LaRu3Si2 (space group P6/mmm) | DFT (PBEsol) | volume 16.4 Å³/atom [lab value: LaRu3Si2 (P63/m): volume = 16.55 Å³/atom (diffraction)]
LaCu2 (space group P6/mmm), at 2 GPa | WC | volume 19.5 Å³/atom [lab value: LaCu2 (P6/mmm) at ambient pressure: volume = 20.76 Å³/atom (diffraction)]
ordered Ga0.5Al0.5P0.5Sb0.5 (space group Pmm2) | DFT (PBE) | volume 25.3 Å³/atom
AlBN2 (space group P-6m2) | rVV10 | volume 12.6 Å³/atom
GaN | DFT (PBE) | volume 11.8 Å³/atom [lab value: volume = 11.52 Å³/atom (diffraction)]
ZrMo3Te8 (space group Pm), -1.2% uniaxial strain along [001] | rVV10 | volume 27.1 Å³/atom
vacancy-ordered double perovskite Cs2PtI6, +2.4% biaxial strain in the (001) plane | DFT (r2SCAN) | volume 43.9 Å³/atom [lab value: unstrained Cs2PtI6 (Fm-3m): volume = 40.73 Å³/atom (diffraction)]
GaAs (space group R-3m) | DFT (PBEsol) | volume 23.0 Å³/atom [lab value: GaAs (F-43m): volume = 22.59 Å³/atom (diffraction)]
ordered Cd0.5Hg0.5S0.875Se0.125 (space group Pm), +0.5% biaxial strain in the (001) plane | DFT (PBEsol) | volume 25.7 Å³/atom
zinc-blende InN, +1% uniaxial strain along [111] | GFN1-xTB (tight binding) | volume 17.5 Å³/atom [lab value: unstrained InN (P63mc): volume = 15.39 Å³/atom (diffraction)]
CdSc2SnO6 (space group P-6m2), at 3 GPa | DFT (LDA) | volume 12.4 Å³/atom
LaSiGeTaO8 (space group I-4m2) | PET-OMAD-S (machine-learned potential) | volume 12.3 Å³/atom
ordered ZrSe1.5Te0.5 (space group P3m1) | PBE+D3(BJ) | volume 25.4 Å³/atom
tetragonal SrZrO3, -1.6% uniaxial strain along [001] | MACE-MPA-0 (machine-learned potential) | volume 14.3 Å³/atom [lab value: unstrained SrZrO3 (Pnma): volume = 13.79 Å³/atom (diffraction)]
Mn2Fe2Nb2O9 (space group P-3c1) | PBE+U | volume 11.9 Å³/atom
WSiO4 (space group F-43m) | DFT (PBEsol) | volume 22.2 Å³/atom
Ti2HfCN2 (space group P3m1), +2% biaxial strain in the (0001) plane | SevenNet-l3i5 (machine-learned potential) | volume 10.9 Å³/atom
LuZr (space group Cm), -2.4% uniaxial strain along [010] | DFT (PBEsol) | volume 24.3 Å³/atom
scheelite-type NaO4I (space group I4_1/a) | optB88-vdW | volume 14.5 Å³/atom [lab value: volume = 14.18 Å³/atom (diffraction)]
beta-pyrochlore RbOs2O6 | DFT (PBEsol) | volume 14.5 Å³/atom [lab value: volume = 14.34 Å³/atom (2 K, diffraction)]
SrNbO3 (space group Pm-3m), at 20 GPa | PET-MAD-S 1.6 (machine-learned potential) | volume 12.0 Å³/atom [lab value: SrNbO3 (Pnma) at ambient pressure: volume = 13.07 Å³/atom (diffraction)]
Ru3Cu (space group Pmm2) | PET-OMat-S (machine-learned potential) | volume 13.4 Å³/atom
Mg2SiO4 (space group P-3m1), started as C2/m | DFT (PBEsol) | volume 10.8 Å³/atom [lab value: Mg2SiO4 (Pnma): volume = 10.34 Å³/atom (diffraction)]
KCuVN2 (space group P-4m2), +1% uniaxial strain along [110] | DFT (PBEsol) | volume 15.1 Å³/atom